Na2S2Se2SiZn (Fmm2)
functional: HSE06 hybrid DFT
calculated smallest direct gap: 2.561 eV

LaNa2SbTe4 (P2/m)
functional: MS-B86bl
volume: 34.2 Å³ per atom

Ba3STe2 (P-3m1)
functional: DFT-LDA
lowest optical phonon at the zone centre (negative if imaginary): 59.04 cm⁻¹

AlCaGa2Zn (I-4m2)
functional: PET-OMAD-S (machine-learned potential)
lowest optical phonon at the zone centre (negative if imaginary): 77.77 cm⁻¹

CeOsSi3 (I4mm)
functional: optPBE-vdW
density of states within about 0.2 eV of the Fermi level: 1.041 states/eV per atom

PtRu (Pm-3m)
functional: mBEEF
density of states within about 0.2 eV of the Fermi level: 1.345 states/eV per atom
mean Fermi velocity: 4.238 10⁵ m/s

AlCa3N3 (P4/mmm)
functional: HSEsol
bulk modulus: 84 GPa

CdFe2Y3 (P4/mmm)
functional: DFT-LDA
density of states within about 0.2 eV of the Fermi level: 1.408 states/eV per atom
spin polarisation near the Fermi level: -48.88 %
largest spin moment on one atom: 0.979 μB

Cd2GeSiSb4 (I-4)
functional: GGA-PBEsol
remark: without LO-TO splitting
highest zone-center phonon frequency: 322 cm⁻¹

YBiO2S (P3m1)
functional: r²SCAN+rVV10
hole mass (harmonic mean over directions): 0.654 m_e

LaPdZn2 (R3m)
functional: r2SCAN meta-GGA
lowest optical phonon at the zone centre (negative if imaginary): 64.51 cm⁻¹

Ga2Al3N5 (I4/mmm), at 6 GPa
functional: HSE06 hybrid DFT
calculated smallest direct gap: 4.499 eV
expt.: Al0.6Ga0.4N (alloy, wurtzite, P63mc): band gap = 4.72 eV (film, 295 K, optical transmission)